Computed values

When Cu3SiTe4 [I-42m] is calculated with r2SCAN+rVV10, the bulk modulus B0 is 64 GPa.

When the yttrium silicide Y3Si5 [#43] is calculated with r²SCAN, the bulk modulus B0 is 87 GPa.

We ran r²SCAN on the rubidium vanadium oxide Rb3V5O14 [#157] and found that its volumetric mass density is 3.49 g/cc, its decomposition energy ΔEd (compound minus competing phases) is -14 meV per atom and its cohesive energy (E_coh) is 5.51 eV atom⁻¹.

When AlB2-type HfB2 [#191] is calculated with r²SCAN, the average volume per atom is 9.9 Å³/atom. As measured, it has a volume of 9.90 Å³/atom (diffraction).

We ran r²SCAN on the (112) facet of WCr2 intermetallic [#139] and found that its specific surface energy is 3.36 J/m2.

We ran HSE06 (on a learned potential's structures, which DFT didn't relax again where its forces were small, with any size correction from that potential's own relaxations, and in HSE06's lattice) on the barium zirconium nitride BaZrN2 [#129] (ion: Li, by: interstitial, directions: 1) and found that its HSE06 migration barrier of interstitial Li along the lowest-energy path is 0.752 eV.

We ran r2SCAN+rVV10 on ScSb3Te6 [#166] and found that its theoretical band gap Eg is 0.70 eV.

We ran r²SCAN on orthorhombic LaLuO3 and found that its optical dielectric constant is 4.35, its lowest optical phonon frequency ω_opt(Γ) is 75 cm⁻¹ and its highest zone-centre phonon wavenumber with the longitudinal-optical (LO) correction is 623 cm⁻¹.

When cubic BaSnO3 [#221] is calculated with r²SCAN, the Fröhlich coupling constant for electrons is 1.21, the Eb of the large electron polaron is 71.7 meV, the electron large-polaron effective mass is 0.243 m0, the hole Fröhlich coupling constant α is 3.55, the binding energy of the large hole polaron is 217.4 meV and the m_pol* (large hole polaron) is 4.229 m0.

We ran r2SCAN+rVV10, for its lowest face on the calcium copper silicide CaCu2Si2 [#139] and found that its specific surface energy is 1.40 J/m2 and its work function Φ is 3.99 eV.

We ran r²SCAN on La2Ir intermetallic [#87] and found that its average volume per atom is 38.7 Å³/atom.

When a Ni atom occupying a Ti lattice site (Ni_Ti) in titanium tin oxide TiSnO4 [#65] is calculated with r2SCAN, against HSE06's band edges, the acceptor ionisation energy (EA − EV) is 1.42 eV and the depth of the deepest CTL from the closest band edge is 1.68 eV.

When the magnesium hafnium nitride MgHf3N4 [#221] (compare: mixture) is calculated with GGA-PBEsol, the V0 (PBEsol) is 11.14 Å³/atom and the formation energy calculated with the PBEsol functional is -1.762 eV atom⁻¹.

We ran r²SCAN on the (111) facet of La2IrCu3 intermetallic [#69] and found that its specific surface energy is 0.92 J/m2.

When Fe3B7O13I [R3c] is calculated with r²SCAN, the volumetric mass density is 4.19 g/cc, the decomposition energy ΔEd (compound minus competing phases) is -14 meV per atom and the cohesive energy (E_coh) is 6.19 eV atom⁻¹.

When the aluminum sulfide AlS [#194] is calculated with optB86b-vdW, the magnetization M is 0.00 μB/atom.